First-principles data

A neutral Li interstitial in Cd5ZnS5Se in Cm (36-atom cell) was studied in r2SCAN+D4, where its calculated widest band gap in the vicinity of the Fermi level equals 1.531 eV and its calculated energy gap between occupied and unoccupied states equals 0.000 eV. Sb at the Nb position (Sb_Nb) (3-fold site) in hexagonal perovskite Ba5Nb4O15 (1 of 4 replaced) was studied in PBEsol, where its calculated widest band gap in the vicinity of the Fermi level equals 2.326 eV and its calculated energy gap between occupied and unoccupied states equals 2.326 eV. Measurements on undoped Ba5Nb4O15 (layered perovskite, P-3m1) find a band gap of 3.85 eV. Sn substituting for Ga in In3Ga2AlSb6 in P-4m2 (1 in 4) was studied in HSE06, where its calculated widest band gap in the vicinity of the Fermi level equals 0.221 eV and its calculated energy gap between occupied and unoccupied states equals 0.000 eV. Within r2SCAN+D3(BJ)-ATM, BaCaZnS3 in #63 is found to have a calculated widest band gap in the vicinity of the Fermi level of 2.522 eV and a calculated energy gap between occupied and unoccupied states of 2.522 eV. Mg2CdZn2Se5 in #1 was studied in DD-r2SCANH, where its calculated widest band gap in the vicinity of the Fermi level equals 2.816 eV and its calculated energy gap between occupied and unoccupied states equals 2.816 eV. Within HSE06, Sb substituting for V in tetragonal scheelite BiVO4 in I41/a (1 in 4) is found to have a calculated widest band gap in the vicinity of the Fermi level of 3.429 eV and a calculated energy gap between occupied and unoccupied states of 3.429 eV. Sb substituting for Ga in delafossite CuGaO2 in R-3m (25% Sb) was studied in HSE06, where its calculated widest band gap in the vicinity of the Fermi level equals 2.023 eV and its calculated energy gap between occupied and unoccupied states equals 2.023 eV. Measurements on undoped CuGaO2 (R-3m) find a band gap of 2.55 eV (powder, optical absorption). MgCdZn2O4 in #160 was studied in PBEsol+D3(BJ), where its calculated widest band gap in the vicinity of the Fermi level equals 0.462 eV and its calculated energy gap between occupied and unoccupied states equals 0.462 eV.